orthorhombic Ge3Si5 (Cmm2, no. 35), under 6 GPa pressure / PBE (remark: without LO-TO splitting) / highest zone-center phonon frequency 511 cm-1
trigonal B2NP (P3m1, no. 156), under 2 GPa pressure / PBE+D3(BJ) / density of states within about 0.4 eV of the Fermi level 0.223 states/eV per atom
tetragonal TiPbO3 (P4mm, no. 99), (001) biaxial strain, ε = -1.2% / PBEsol (remark: without LO-TO splitting) / highest zone-center phonon frequency 698 cm-1; vs experiment: unstrained TiPbO3 (tetragonal, P4mm): highest zone-centre phonon 794 cm⁻¹ (single crystal, A1(LO3) mode, Raman)
PbZn3Se2Te2 (Cm), +2.4% biaxial strain in the (010) plane, other dimensions held / PBE+D3 / energy relative to the unstrained cell 8.005 meV/atom / mean in-plane stress, positive in tension 1.702 GPa
tetragonal AgNaO (I4/mmm, no. 139) / r2SCAN / theoretical smallest direct gap 1.746 eV
Pb2WO5 (C2/m) / HSE06@PBE / theoretical band gap 3.96 eV; vs experiment: band gap 3.9 eV (powder, UV/Vis reflectance absorption edge)
orthorhombic Ge5Si (Imm2, no. 44), -2% [100] uniaxial strain / GFN1-xTB (tight binding) (remark: doubtful: the gap is so narrow that the bands may be crossed or inverted) / theoretical smallest direct gap 0.448 eV
monoclinic PtWSe4 (P2/m, no. 10), under 1 GPa pressure / optB88-vdW / theoretical band gap 0.00 eV